r2SCAN+U gives MnZrO3 (R3c) a theoretical band gap of 3.6 eV.
r2SCAN predicts that CeCuSi (P63/mmc) has a bulk modulus of 79 GPa.
r2SCAN predicts that ScMnGe (P6̄2m, hexagonal) has a formation energy of -0.7 eV per atom.
r2SCAN gives the (3-1-21) surface of Fe4AlSi3 (R3) a surface energy of 2.0 J/m².
r2SCAN gives the (113) surface plane of Hf₃Zn₅ (Cmcm, orthorhombic) a surface energy of 1.9 J/m².
r2SCAN gives Sr2Al3Si (Pmm2) a formation energy of -0.4 eV per atom.
r2SCAN+rVV10 gives Ruddlesden-Popper Sr₂TiO₄ a magnetic moment of 0.0 μB per atom.
r2SCAN gives pyrochlore Mn₂In₂O₇ a largest atomic moment of 2.55 μB, a magnetisation of 0.61 T and a lead of parallel spins over the best other order of 9 meV per magnetic atom.
HSE06 predicts that BaCd₂P₂ (P3̄m1, trigonal) has a theoretical least direct gap of 1.54 eV and a theoretical band gap with spin-orbit coupling of 1.51 eV. In experiments on BaCd2P2 (P-3m1), the band gap is 1.46 eV (powder, photoluminescence).
r2SCAN predicts that the (101̄) surface plane of GaAl(PO₄)₂ (C2, monoclinic) has an ionization energy of 8.3 eV.
PBEsol+DMFT at 600 K with a fixed double counting, paramagnetic predicts that Mn₃Al₁₀ (P6₃/mmc, hexagonal) has a paramagnet's gap by DMFT of 0.0 eV, a mass enhancement by DMFT of 2.25, an electronic heat capacity coefficient γ by DMFT, per formula unit of 73.1 mJ/(mol K²), a largest instantaneous local moment along one axis by DMFT of 2.19 μB and a paramagnet's largest lasting local moment along one axis by DMFT of 1.09 μB.
r2SCAN gives Pr₂PbH₂ (I4/mmm, tetragonal) (no spin) a volume of 20 Å³ per atom.
HSE06 predicts that ZnSnSbP (I2₁2₁2₁, orthorhombic) has a theoretical band gap of 0.5 eV.
derived from the RPA on formation and cohesion (on r2SCAN's orbitals) predicts that Ca₂LaTaO₆ (P2₁, monoclinic) has a formation energy per O atom by the RPA of -5.69 eV.
r2SCAN+rVV10 predicts that the (111) surface plane of BaSeF (C2/m, monoclinic) has an ionization energy of 4.4 eV.
r2SCAN predicts that Na₄TeO₅ (P1̄, triclinic) has a shear modulus of 45 GPa and a Young's modulus of 110 GPa.